Computed values

DFT-LDA predicts that a (100)-oriented surface of Al₂Ga₃P₅ (C2, #5) (8.6 Å thick film) (remark: doubtful: it includes the strain energy of another functional's geometry) has a surface energy σ of 1.5 J m-2.
GGA-PBEsol gives Sn on the In site (Sn_In) in Ga₃InZn₄Ca₂ (P4̄m2, #115) (1 of 4 replaced) (remark: doubtful) a substitutional energy of 0.0 eV.
HSE gives a neutral Fe vacancy (V_Fe) in SnFe₂Sr₃O₉ (P3̄, #147) (45 atoms per supercell) a mean density of states in a window of roughly ±0.4 eV centred on EF of 0.074 states/eV per atom, an electron spin polarization in an energy window around EF of 85.54 %, a net spin magnetic moment per cell of 16 μB and a largest local spin magnetic moment μ_spin of 3.352 μB.
r²SCAN predicts that the (110) surface of NiCuZnAl (F-43m) (4.1 Å film) has a surface energy σ of 1.5 J m-2.
GGA-PBEsol predicts that FeB (Cmcm, #63) has a mean density of states in a window of roughly ±0.4 eV centred on EF of 0.787 states/eV per atom, an electron spin polarization in an energy window around EF of -51.53 % and a largest local spin magnetic moment μ_spin of 1.167 μB. Measurements on FeB (Pnma) find an ordered moment of 1.1 μB (for Fe, 4 K, magnetisation).
GGA-PBEsol gives Y on the La site (Y_La) in AlPt₄La₂Ge₃ (P4̄m2, #115) (1 of 8 replaced) a mean density of states in a window of roughly ±0.4 eV centred on EF of 0.555 states/eV per atom.
HSE predicts that BaZnGa (P63/mmc) has a mean density of states in a window of roughly ±0.2 eV centred on EF of 0.698 states/eV per atom.
r²SCAN+SOC predicts that Ta on the Zr site (Ta_Zr) in Mo₃Zr₃N₄ (R32, #155) (1 of 12 replaced) has a mean density of states in a window of roughly ±0.4 eV centred on EF of 0.492 states/eV per atom.
r²SCAN predicts that a (100)-oriented surface of Ni₅Mo (Cmmm, #65) (5.3 Å thick film) has a mean density of states in a window of roughly ±0.2 eV centred on EF of 1.248 states/eV per atom.
GGA-PBEsol predicts that a (101̄0)-oriented surface of PtCoF₆ (R3̄, #148) (7.2 Å thick film) has a largest local spin magnetic moment μ_spin of 2.787 μB.
r²SCAN+D3(BJ) predicts that MoMg₃N₄ (C2/m, #12) has a formation energy per atom of -1.0 eV per atom.
mTASK predicts that a neutral Te-on-Ge antisite in PtGeTe (Pca21) (24-atom cell) has a calculated occupied-unoccupied gap of 0.000 eV.
r²SCAN predicts that a neutral N interstitial in WRu3Si2 (P4/mmm) (24-atom cell, from the pure elements) (remark: doubtful) has a ΔEf of -0.4 eV.
rVV10 predicts that a free-standing 2D crystal of Fe₂Te (P3̄m1, #164) (number of layers: 2) has a mean nearest-neighbour (NN) spacing of 2.452 angstrom, a vertical height h between the lowest and highest atoms of 12.51 angstrom and a mean interlayer spacing ⟨d⟩ of 7.833 angstrom.
GGA-PBEsol predicts that a neutral O vacancy (V_O) (site 2 of 4) in Al₄ZnO₇ (C2/c, #15) (48-atom cell, μi = μi(pure element)) (remark: doubtful: the cell isn't fully relaxed) has a ΔEf of 5.9 eV.
r²SCAN predicts that a (100)-oriented surface of VCaAs₂O₈ (C2/m, #12) (4.0 Å thick film) has an EA of 6.2 eV.
GGA-PBEsol gives Ga₂CuTi₆ (P6̄2m, #189) a mean density of states in a window of roughly ±0.2 eV centred on EF of 1.103 states/eV per atom, a polycrystalline shear modulus in the Voigt-Reuss-Hill approximation of 64.44 GPa, a Hill Young's modulus EH of 166.5 GPa, an elastic constant C11 of 221.1 GPa, an elastic constant C12 of 96.25 GPa and an elastic constant C13 of 94.06 GPa.
HSE gives Sn₃AuPd₄Ba₂ (P4̄m2, #115) a mean density of states in a window of roughly ±0.4 eV centred on EF of 0.439 states/eV per atom.
r²SCAN gives Pt on the Au site (Pt_Au) (next to 4 In and 4 Sb) in BiIn₃Au₃Sb₂ (P3m1, #156) (1 of 12 replaced) (remark: doubtful) a substitutional energy of -1.1 eV.
r²SCAN+SOC predicts that a neutral Ge vacancy (5-fold site) in SrZn4Ge3 (P4/mmm) (32-atom cell) has a mean density of states in a window of roughly ±0.4 eV centred on EF of 0.217 states/eV per atom.
GGA-PBEsol predicts that Al₆AgCu₂Co₆ (Fmmm, #69) has a formation energy per atom of -0.2 eV per atom.
GGA-PBEsol gives AuZr₃N (Pm3̄m, #221) a bulk modulus B0 of 173 GPa.
GAM predicts that a (101)-oriented surface of Zn₅Zr₄Ca (P4/mmm, #123) (9.9 Å thick film) (remark: doubtful: it includes the strain energy of another functional's geometry) has a surface energy σ of 1.8 J m-2.
PBEsol+DMFT gives AlTi₃O (Cmcm, #63) a long-time d-shell moment in the paramagnet (maximum over sites) of 0.175 μB, a largest unscreened (instantaneous) d-shell local moment of 1.631 μB and a mass enhancement factor of 1.245.